Formula & Space group & System & Theory & Remark & Theoretical VBM–CBM gap [eV] & measured \\
\hline
CuPt-ordered Ga0.5Al0.5As & - & +1.5% biaxial strain parallel to (0001) & HSE12s & - & 1.5 & - \\
Rb3ClBr2 & #71 & - & LDA & - & 3.9 & - \\
Ca3MgPAsI2 & #6 & - & HSE06 & - & 2.1 & - \\
ordered SrMnSn0.25Ge0.75 & #107 & - & HSE06 & not the ground state & 0.0 & - \\
Cs2RbInF6 & #148 & - & HSE06 & - & 7.6 & - \\
B3N2P & Imm2 & +3.6% biaxial strain in the (100) plane & GW (G0W0@HSE06) & - & 1.6 & - \\
Ca5VO6 & C2/m & - & HSE06 & not the ground state & 2.8 & - \\
Co4Rh & I4/m & +1% biaxial strain in the (001) plane & LDA & - & 0.0 & - \\
ordered BeTe0.75Se0.25 & #38 & +3% biaxial strain parallel to (010) & r2SCAN & - & 2.0 & - \\
Lu2SSe2 & #71 & - & MS2 & - & 1.2 & - \\
rutile SnO2 & P42/mnm & - & r2SCAN & - & 1.8 & band gap 3.6 eV (300 K, optical) \\
Li2TlAsBr6 & #148 & - & HSE06 & - & 3.2 & - \\